InAu7O4 (space group C2/m, No. 12)
functional: PBEsol
theoretical density: 11.97 g/cc
mean nearest-neighbor separation: 2.060 Å
a: 6.998 Å
lattice parameter b: 6.381 Å
lattice constant c: 9.863 Å
β angle of the conventional unit cell: 101.1 deg

cesium hexaiodostannate (space group Fm-3m, No. 225)
functional: PBEsol
theoretical density: 4.937 g/cc
mean nearest-neighbor separation: 3.140 Å
a: 11.55 Å
mean distance between the tin site and the 6 closest atoms: 2.870 Å
lab value: a = 11.534 Å (10 K, time-of-flight neutron powder diffraction)

B2 ZnAu (space group Pm-3m, No. 221)
functional: PBEsol
theoretical density: 14.21 g/cc
mean nearest-neighbor separation: 2.710 Å
a: 3.129 Å
mean distance between the zinc site and the 8 closest atoms: 2.710 Å
lab value: a = 3.15 Å (β' cP2)

InB3N2P2 (space group P3m1, No. 156)
functional: rev-vdW-DF2
theoretical density: 3.490 g/cc
mean nearest-neighbor separation: 1.866 Å
a: 3.139 Å
lattice constant c: 13.22 Å
mean distance between the indium site and the 3 closest atoms: 2.018 Å

PtIn2 (space group Fm-3m, No. 225)
functional: r²SCAN
theoretical density: 10.74 g/cc
mean nearest-neighbor separation: 2.773 Å
a: 6.404 Å
mean distance between the indium site and the 4 closest atoms: 2.773 Å
lab value: density = 10.94 g/cm³ (damiaoite, given as specific gravity), a = 6.36 Å (CaF2 type)

potassium bromide (space group P6_3/mmc, No. 194)
functional: PBEsol
theoretical density: 2.291 g/cc
mean nearest-neighbor separation: 3.203 Å
a: 5.547 Å
lattice constant c: 6.474 Å
shortest interatomic distance involving K: 3.203 Å
lab value: KBr (cubic, Fm-3m): density = 2.75 g/cm³ (specific gravity)

Ti3CN2 (space group C2/m, No. 12), Immm order
functional: r²SCAN
theoretical density: 5.225 g/cc
mean nearest-neighbor separation: 2.125 Å

gallium(III) selenide (space group P6_122, No. 178)
functional: PBEsol
theoretical density: 5.077 g/cc
mean nearest-neighbor separation: 2.389 Å
a: 6.671 Å
lattice constant c: 19.16 Å
average Ga-site bond length (first coordination sphere): 2.535 Å